Simulation summary

| formula | symmetry | system | observed | functional | remark | result |
|---|---|---|---|---|---|---|
| Ba$_2$DyBiO$_6$ | Fm$\bar{3}$m | at p = 2 GPa | Ba2DyBiO6 (Fm-3m) at ambient pressure: volume 15.81 Å³/atom (diffraction) | PET-OMat-S (machine-learned potential) | - | cell volume per atom 16 Å³ per atom |
| Sn$_7$Si$_2$C$_3$ | P3m1 | - | - | r2SCAN meta-GGA | - | DOS near E$_F$ (about ±0.4 eV) 0.354 states/eV per atom |
| LuCoGaO$_4$ | Cm | at p = 12 GPa | - | r2SCAN meta-GGA | - | cell length a 5.757 Å; unit cell dimension b 3.319 Å; unit-cell parameter c 8.445 Å; ρ 7.776 g cm⁻³; average nearest-neighbor distance ⟨d$_{NN}$⟩ 1.942 Å; shortest center-to-vertex distance in the Co coordination polyhedron 1.931 Å |
| LaTaN$_2$O | P3$_2$21 | - | - | HSE06 hybrid DFT | - | ρ 9.178 g cm⁻³; average nearest-neighbor distance ⟨d$_{NN}$⟩ 2.092 Å; cell length a 5.726 Å; unit-cell parameter c 6.957 Å; closest interatomic contact involving tantalum 1.956 Å |
| Mn$_5$Ga$_2$Pb | I$\bar{4}$m2 | - | - | PET-OMat-S (machine-learned potential) | not the ground state | K$_0$ 70 GPa |
| Cd$_5$OTe$_4$ | I$\bar{4}$m2 | at p = 1.5 GPa | - | r2SCAN meta-GGA | - | CBM effective mass 0.09 m_0 |
| AlPd2Cu | P4/mmm | - | - | HSE06 hybrid DFT | - | formation energy from the elements -0.8 eV/atom |
| ThRhSb | F$\bar{4}$3m | - | - | HSE06 hybrid DFT | - | CBM effective mass 0.31 m_0 |
| CdS | R3m | at p = 4.5 GPa | CdS (hexagonal (greenockite)) at ambient pressure: band gap 2.42 eV (direct) | r²SCANh | - | calculated E$_{gap}$ 2.3 eV |
| MnCoPd$_2$Ni$_2$ | P2/m | -1.5% axial strain in the [010] direction | - | PBEsol+SOC | - | DOS near E$_F$ (about ±0.2 eV) 1.121 states/eV per atom; largest local spin magnetic moment μ$_{spin}$ 3.195 μB; maximum absolute m$_{orb}$ over all atomic sites 0.073 μB |
| Na2AgTlF6 | R3 | - | - | r2SCAN meta-GGA | doubtful | directionally averaged hole effective mass (harmonic mean) 7.839 m_0 |
| C$_2$H$_7$N$_3$O$_2$ | P$\bar{1}$ | at p = 2 GPa | C2H7N3O2 (P-1): a = 4.345, b = 6.295, c = 8.543 Å (single crystal, 293 K, single-crystal X-ray diffraction, on the paper's own axes) | r²SCAN+D3(BJ) | - | cell length a 4.124 Å; unit cell dimension b 6.193 Å; ρ 1.749 g cm⁻³; average nearest-neighbor distance ⟨d$_{NN}$⟩ 1.125 Å; shortest center-to-vertex distance in the N coordination polyhedron 1.027 Å; maximum distance from N to its first-shell neighbors 1.448 Å |